Simulation summary

PBEsol gives La3FeBi [R3m] (remark: doubtful) a mean distance to the closest neighbouring atom of 2.705 Å.
MEAM (force field) predicts that CrMn2Ni [Fm-3m] (+3.6% biaxial strain in the (001) plane, other dimensions held) has a softest optical mode frequency at q = 0 (negative if unstable) of 124.2 cm^-1.
PBEsol predicts that K2MgH3F [Immm] (at 3 GPa) has a calculated band-gap energy of 3.56 eV.
MGGAC predicts that CS2 [C2/c] has a calculated lowest direct band-gap energy E_dir of 3.380 eV.
r2SCAN gives Al3GaP2As2 [Amm2] (+0.8% uniaxial strain along [100]) a lattice parameter a of 3.974 Å, a b of 7.880 Å, a c of 11.10 Å, a calculated density of 3.463 g cm⁻³, a mean distance to the closest neighbouring atom of 2.401 Å and a shortest P nearest-neighbour distance of 2.385 Å.
PET-MAD-S 1.6 (machine-learned potential) predicts that TlPN2 [Fd-3m] has an atomic volume of 13.2 Å³ per atom.
vdW-DF-cx predicts that RuRhPtAl3 [Amm2] (-3% biaxial strain in the (001) plane) has an average DOS within approximately ±0.2 eV of the Fermi level of 0.204 states/eV per atom.
r2SCAN predicts that CoPtCu2 [C2/m] has an atomic volume of 12.7 Å³ per atom.
r2SCAN gives Sr3In4 [Immm] a softest optical mode frequency at q = 0 (negative if unstable) of 40.93 cm^-1.
MACE-MPA-0 (machine-learned potential) gives BaB2ZrS3O3 [P1] a softest optical mode frequency at q = 0 (negative if unstable) of 81.28 cm^-1.
HSE03 predicts that BaPb2SrO4 [P4/mmm] has a calculated band-gap energy of 0.79 eV.
HSEsol gives Cd2GeTe4 [I-4] a softest optical mode frequency at q = 0 (negative if unstable) of 45.25 cm^-1.
SCAN predicts that MnAl5 [P-62m] (+1.5% biaxial strain in the (0001) plane) (remark: doubtful) has a strain-induced change in total energy of 5.766 meV/atom.
mBEEF gives CaNiMnGe2 [I-4m2] an average DOS within approximately ±0.2 eV of the Fermi level of 0.447 states/eV per atom, a DOS spin polarization near E_F of 26.44 % and a maximum atom-resolved spin moment of 3.597 μB.
SCAN+rVV10 predicts that MnAl [Cmcm] has a magnetic moment of 1.54 μB/atom.
r2SCAN gives RbNaZnO2 [C2/m] an average distance from Na to its 4 nearest neighbors of 2.245 Å.
r2SCAN predicts that BeHgZnS3 [Imm2] (remark: without LO-TO splitting) has a highest-frequency Γ mode without LO–TO splitting of 540 cm^-1.
r2SCAN predicts that ZrScRh10 [C2/m] has an atomic volume of 14.6 Å³ per atom.
r2SCAN predicts that Ra2LaSbO6 [R-3] (+0.75% uniaxial strain along [11-20]) (remark: doubtful: the reference from which the result counts may be unsound) has a strain-induced change in total energy of -0.084 meV/atom.
r2SCAN+D3(BJ) predicts that InAl3AsBi3 [Amm2] has an enthalpy of formation of -0.08 eV/atom.
SOGGA predicts that PtNiGeSi [Pmm2] has a softest optical mode frequency at q = 0 (negative if unstable) of 133.6 cm^-1.
PBEsol predicts that MgMoN2 [P63/mmc] (remark: without LO-TO splitting) has a highest-frequency Γ mode without LO–TO splitting of 781 cm^-1.
PBEsol predicts that silver hexafluoroantimonate [R-3] (remark: without LO-TO splitting) has a highest-frequency Γ mode without LO–TO splitting of 593 cm^-1.
r2SCAN+D3(BJ)+SOC predicts that Cs2NaWF6 [Fm-3m] has an average DOS within approximately ±0.2 eV of the Fermi level of 1.072 states/eV per atom.
r2SCAN predicts that MgCdSi2As4 [I-4] has a longitudinal wave speed c_L in a polycrystal of 5.104 km/s, an isotropic aggregate V_S of 2.793 km/s and a Debye characteristic temperature from elastic data of 323.1 K.
HSE06 predicts that ZnAg [I41/amd] has a calculated band-gap energy of 0.00 eV. In the lab, ZnAg (phase not stated) shows a band gap of 0 eV (metallic, no gap).
HISS gives ZrNiCuSi2 [I-4m2] (+1.2% uniaxial strain along [100]) a calculated band-gap energy of 0.00 eV.
mBEEF gives BaTiN2 [I-42d] an effective mass of electrons of 1.62 m0.
HSE06 gives w-BN [P63mc] (+1% biaxial strain in the (11-20) plane, other dimensions held) a calculated band-gap energy of 6.64 eV. In the lab, unstrained BN (phase not stated) shows a band gap of 6.4 eV (300 K, indirect).
PET-OMat-S (machine-learned potential) predicts that Ag3NbS3Se [R3m] has a Hill-averaged shear modulus G_H of 11.98 GPa, a VRH Young's modulus of 30.77 GPa, a C11 of 39.08 GPa, a C12 of 14.53 GPa, a C13 of 18.23 GPa and a C33 of 33.59 GPa.
r2SCAN predicts that La3Al [Pm-3m] has an average DOS within approximately ±0.2 eV of the Fermi level of 1.317 states/eV per atom, a Fermi-surface average of v_F of 3.174 10⁵ m/s, a Hill-averaged shear modulus G_H of 20.41 GPa, a VRH Young's modulus of 52.07 GPa, a C11 of 59.14 GPa and a C12 of 28.46 GPa.
rVV10 gives stibnite-type bismuth sulfide an atomic volume of 26.0 Å³ per atom. As measured, Bi2S3 (Pnma) has a volume of 24.91 Å³/atom (diffraction).